Simulation summary

W₂SSe₃ (C2/m, no. 12) by rev-vdW-DF2 => hole eff. mass (directional harmonic avg.) 0.883 m₀
YTaO₄ (P2₁, no. 4) by r2SCAN+D3(BJ)-ATM => hole eff. mass (directional harmonic avg.) 1.855 m₀, highest zone-center phonon frequency of the computed cell 799.4 1/cm
Li₂GaInO₄ (C222₁, no. 20) by PBE => hole eff. mass (directional harmonic avg.) 1.389 m₀
Li₉BiSb₂ (Immm, no. 71) by vdW-DF2 => hole eff. mass (directional harmonic avg.) 0.283 m₀, highest zone-center phonon frequency of the computed cell 374.6 1/cm, mixing energy relative to Li₃Bi and Li₃Sb in the Fm3̄m structure 1.202 meV/atom
Hg3Mg3SeS5 (P31m) by LDA => hole eff. mass (directional harmonic avg.) 0.197 m₀
Ba₂BiSbO₄Cl₂ (Amm2, no. 38) by r²SCAN => hole eff. mass (directional harmonic avg.) 3.087 m₀
GeSb2SeTe3 (R3m) by vdW-DF-cx => hole eff. mass (directional harmonic avg.) 0.264 m₀
BiSb5Te9 (Cm), sheet, 2 layers by r2SCAN+D3(BJ) => hole eff. mass (directional harmonic avg.) 0.635 m₀
Pb₂MoWO₈ (I4̄, no. 82) by PBE => hole eff. mass (directional harmonic avg.) 1.628 m₀, shear modulus (VRH average) 23.84 GPa, Young's modulus E in the Hill approximation 63.91 GPa, highest zone-center phonon frequency of the computed cell 891.2 1/cm, ν_VRH 0.340, polycrystalline P-wave velocity 3.677 km s⁻¹
Al₂PAs (P1, no. 1) by RPBE => hole eff. mass (directional harmonic avg.) 0.299 m₀
δ-GaSe by GLLB-SC => hole eff. mass (directional harmonic avg.) 0.324 m₀ [observed: GaSe (P63mc): hole mass 1.17 m_e (film, 3 layers, in the basal plane, room-temperature ARPES)]
4H-CdI2 (P63mc), sheet, 1 layer by r2SCAN+D3(BJ) => hole eff. mass (directional harmonic avg.) 0.762 m₀
half-Heusler ScPtSb by PBE => hole eff. mass (directional harmonic avg.) 0.256 m₀
InGa₅AsSb₅ (Cm, no. 8) by LAK => hole eff. mass (directional harmonic avg.) 0.071 m₀
MgGeP₂ (I4̄2d, no. 122) by PBEsol => hole eff. mass (directional harmonic avg.) 0.272 m₀
Sn₂SSe₃ (C2/m, no. 12), freestanding sheet, layer count 1 by rSCAN => hole eff. mass (directional harmonic avg.) 0.359 m₀
InGaZnO₄ (Cm, no. 8) by LDA (remark: doubtful) => hole eff. mass (directional harmonic avg.) 1.066 m₀
In₈Se₅S₃, freestanding sheet by PBE => hole eff. mass (directional harmonic avg.) 4.397 m₀
SnGeSe₂S₂ (P2/m, no. 10) by PBE+D3(BJ) (remark: doubtful: the gap is so narrow that the bands may be inverted) => hole eff. mass (directional harmonic avg.) 0.878 m₀
GeSiO4 (C2221) by PBE => hole eff. mass (directional harmonic avg.) 2.641 m₀
In₄ScAlAs₆ (P3m1, no. 156) by PBEsol => hole eff. mass (directional harmonic avg.) 0.129 m₀
rhombohedral LiNbO₃ (R3c, no. 161) by PBEsol => hole eff. mass (directional harmonic avg.) 1.838 m₀
Hf₂ZrS₆ (C2/m, no. 12), freestanding sheet, layer count 1 by PBE => hole eff. mass (directional harmonic avg.) 0.251 m₀
InAlMgO₄ (R3m, no. 160) by PBEsol (remark: doubtful) => hole eff. mass (directional harmonic avg.) 2.551 m₀
Cs₂InBiBr₄Cl₂ (I4/mmm, no. 139) by PBE => hole eff. mass (directional harmonic avg.) 0.114 m₀
Cd₂In₂AlGaO₈ (C2/m, no. 12) by revPBE+D3(BJ) (remark: doubtful) => hole eff. mass (directional harmonic avg.) 1.440 m₀
2H-SnS2 (P-3m1), sheet, 5 layers by PBEsol+D3(BJ) => hole eff. mass (directional harmonic avg.) 1.885 m₀
β-PbO (Pbcm), sheet, 3 layers by PBE+D3(BJ) (remark: doubtful) => hole eff. mass (directional harmonic avg.) 1.702 m₀
AgP₂SbSe₆ (C2, no. 5), freestanding sheet, layer count 1 by r2SCAN+D3(BJ) => hole eff. mass (directional harmonic avg.) 0.998 m₀
SnSiO₄ (C2, no. 5) by PBE (remark: doubtful) => hole eff. mass (directional harmonic avg.) 3.140 m₀
SnGeSeTe (Pm), sheet, 2 layers by r2SCAN+rVV10 => hole eff. mass (directional harmonic avg.) 0.228 m₀
Sn3Si5 (P-43m) by r²SCAN => hole eff. mass (directional harmonic avg.) 0.160 m₀, shear modulus (VRH average) 46.67 GPa, Young's modulus E in the Hill approximation 114.6 GPa, highest zone-center phonon frequency of the computed cell 427.5 1/cm, mixing enthalpy (reference states: Si and Sn, both in space group Fd3̄m) 145.9 meV/atom